formula, space group, system, observed, theory, remark, result
Ca2WMoO8, C2, -, -, GGA-PBE, -, cell length a 7.485 Å; cell parameter along the b axis 11.53 Å; cell parameter along the c axis 5.292 Å
A15 Cr₃Si, -, -, -, WC, -, N(E) within ~0.4 eV of EF 0.687 states/eV per atom
Hf₄TiSnS₁₂, P1̄, "2D sheet, number of layers: 1", -, MACE-MPA-0+D3(BJ) (machine-learned potential), -, energy of cleavage 0.40 J/m2
Mg₆SiSnGe, Imm2, -, -, PBE+D3(BJ), -, volume 22.5 Å3/atom
LiGaO₂(0 0 1) surface, I4₁/amd, 6.4 Å thick film, -, GGA-PBEsol, -, ionization energy 5.66 eV
ZrVC₂(112̄0) surface, R3̄m, 9.3 Å thick film, -, r²SCAN, -, surface energy σ 2.88 J/m2
PtInAl, I4̄m2, "neutral V(Al), in-plane strain: +3.6% biaxial, plane: (001), cell size: 24 atoms, μi = μi(pure element)", -, GGA-PBEsol, doubtful, formation enthalpy 2.04 eV
Cd₁₀SeSTe₈, Cm, -, -, PET-MAD-S 1.6 (machine-learned potential), -, G_VRH 12.67 GPa; modulus of elasticity (Hill average) 34.39 GPa; highest Γ-point phonon frequency of the simulation cell 252.6 cm-1; ΔH_mix relative to Cd₅SeTe₄ (R3m) and Cd₅STe₄ (R3m) -0.467 meV atom⁻¹; Poisson's ratio (Hill) 0.357; isotropic aggregate VP 3.190 km s⁻¹
MnNiF₄, Cmmm, "Ga(Ni), substituted fraction x = 1/4", -, LDA, -, net μ_spin per cell 15 μ_B; maximum site-projected spin moment 4.535 μ_B
thortveitite (Sc₂Si₂O₇), C2/m, -, volume = 11.47 Å³/atom (diffraction), SevenNet-0 (machine-learned potential), -, volume 11.8 Å3/atom
SrCaPbTiO6, I-4, -, -, PBEsol+U, doubtful: it includes the strain energy of another functional's geometry, ΔH_mix relative to Sr₂PbTiO₆ (I4/m) and Ca₂PbTiO₆ (I4/m) -0.590 meV atom⁻¹
Ga₂Al₂P₃As, Pmm2, "neutral Ga(Al), 32-site supercell", -, PBE+D3(BJ), -, calculated maximum gap around the Fermi energy 1.409 eV; calculated HOMO-LUMO gap 1.409 eV
Hg₃Zn₃Se₃Te₂S, P31m, -, -, PET-OMAD-S (machine-learned potential), -, bulk modulus K 52 GPa
hexagonal NiTe, -, "neutral V(Ni), in-plane strain: +0.5% biaxial, plane: (0001), cell size: 32 atoms, μ_Te at the Te-rich limit", -, r²SCAN, -, formation enthalpy -0.46 eV
ordered GaSe₀.₅S₀.₅, P6̄m2, "Cl(S), substituted fraction x = 1/8", -, rSCAN, "doubtful: the moment doesn't fit the electron count, so bands are partly filled on this k-mesh", net μ_spin per cell 0.778 μ_B; maximum site-projected spin moment 0.045 μ_B
TaRu₃(1 1 1) surface, Pm3̄m, 8.9 Å thick film, -, r²SCAN, -, N(E) within ~0.2 eV of EF 0.976 states/eV per atom